Computed values

RbLiZn$_3$O$_4$ (rubidium lithium zinc oxide) (space group Cm) was studied in SevenNet-l3i5+D3(BJ) (machine-learned potential), where its cell volume per atom equals 12.9 Å³/atom.
Within r2SCAN+D4, ordered MgS$_{0.4}$Te$_{0.6}$ (space group I$\bar{4}$m2) is found to have a cell volume per atom of 28.5 Å³/atom.
rock-salt TiN ((111) biaxial strain, ε = +2%) was studied in DFT-LDA, where its cell volume per atom equals 9.3 Å³/atom. In experiments on unstrained TiN (Fm-3m), the volume is 9.51 Å³/atom (diffraction).
Ca$_2$PtFeN (calcium platinum iron nitride) (space group P4/mmm) was studied in r²SCAN, where its cell volume per atom equals 18.0 Å³/atom.
Within GGA-PBEsol, BeSe (beryllium selenide) (space group P4$_2$/mnm) ([001] axis strained uniaxially by +2%) is found to have a cell volume per atom of 18.0 Å³/atom.
Within vdW-DF2, NbSn$_2$ intermetallic (space group I4/mcm) is found to have a cell volume per atom of 25.0 Å³/atom. When NbSn2 (Fddd) is measured, the volume is 22.12 Å³/atom (diffraction).
La$_4$As (lanthanum arsenide) (space group Pm$\bar{3}$m) was studied in LAK, where its cell volume per atom equals 42.2 Å³/atom.
Within vdW-DF, Ga$_3$P$_2$N (space group P3m1) is found to have a cell volume per atom of 18.9 Å³/atom.
Within HSE, Cu$_2$SnTe$_3$ (copper tin telluride) (space group Cm) is found to have a cell volume per atom of 29.0 Å³/atom.
Within MS1, SrPd$_2$SiP (space group I4mm) is found to have a cell volume per atom of 17.9 Å³/atom.
Within Stillinger-Weber (force field), Cd3ZnTe4 (space group Pmm2) is found to have a cell volume per atom of 32.5 Å³/atom.
Within r²SCAN, InNiF6 (space group R-3) (+1.5% uniaxial strain along [0001]) is found to have a cell volume per atom of 12.8 Å³/atom.
Zr2AlN (space group R-3m) was studied in DFT-LDA, where its cell volume per atom equals 15.8 Å³/atom.
Within r2SCAN+D3(BJ), CsAlSi (cesium aluminum silicide) (space group P6$_3$/mmc) is found to have a cell volume per atom of 32.3 Å³/atom.
Within r²SCAN, ordered BeZnSe$_{0.5}$Te$_{1.5}$ (space group Cm) is found to have a cell volume per atom of 24.0 Å³/atom.
Within r2SCAN+rVV10, NbCo (space group Pmma) is found to have a cell volume per atom of 13.8 Å³/atom.
Within r2SCAN+SOC, Sr$_4$GeTe$_5$ (space group I4/mmm) is found to have a cell volume per atom of 35.8 Å³/atom.
Within DFT-LDA, ordered RbNa$_{0.5}$Li$_{0.5}$Se (space group P$\bar{4}$m2) is found to have a cell volume per atom of 26.7 Å³/atom.
Within BEEF-vdW, Zr2SnPtSe8 (space group P3m1) (+3% biaxial strain in the (0001) plane) is found to have a cell volume per atom of 28.2 Å³/atom.
GaB$_2$Sb$_3$ (space group P3m1) was studied in MACE-MPA-0 (machine-learned potential), where its cell volume per atom equals 21.5 Å³/atom.
Pb$_2$AlTaO$_6$ (lead aluminum tantalum oxide) (space group Fm$\bar{3}$m) was studied in SevenNet-l3i5 (machine-learned potential), where its cell volume per atom equals 12.4 Å³/atom.
Within GGA-PBEsol, ZnAl$_4$As$_4$S (space group R3m) ((0001) biaxial strain, ε = +0.8%) is found to have a cell volume per atom of 22.4 Å³/atom.
Within HSE, orthorhombic AgCNS (space group Pnnm) is found to have a cell volume per atom of 22.1 Å³/atom. Experiment gives it a volume of 20.16 Å³/atom (diffraction).
Within PET-OMat-S (machine-learned potential), IrRh$_2$Al$_3$ intermetallic (space group Cmmm) is found to have a cell volume per atom of 13.6 Å³/atom.
Sn$_2$HfGeN$_4$ (space group Cm) was studied in GGA-PBEsol, where its cell volume per atom equals 15.2 Å³/atom.
PbSi$_3$Ge$_4$ (space group Pm) was studied in GFN1-xTB (tight binding), where its cell volume per atom equals 25.2 Å³/atom.
Within GGA-PBEsol, Ba$_3$TaNbO$_8$ (barium tantalum niobium oxide) (space group R3m) is found to have a cell volume per atom of 17.0 Å³/atom.
Within GGA-PBEsol, ordered NiGe$_{0.5}$Si$_{0.5}$ (space group Pmn2$_1$) is found to have a cell volume per atom of 12.4 Å³/atom.
Within r²SCAN, HfW$_2$SiC$_4$ (space group P3m1) is found to have a cell volume per atom of 13.0 Å³/atom.
Al$_3$P$_2$As (space group Imm2) ((001) biaxial strain, ε = +1.6%) was studied in GGA-PBEsol, where its cell volume per atom equals 21.6 Å³/atom.
Within r²SCAN, LuTi$_2$Ga$_4$ intermetallic (space group I4/mmm) is found to have a cell volume per atom of 17.1 Å³/atom.
Within PET-OMAD-S+D3(BJ) (machine-learned potential), NS2O (space group P-1) (at 4 GPa) is found to have a cell volume per atom of 14.1 Å³/atom.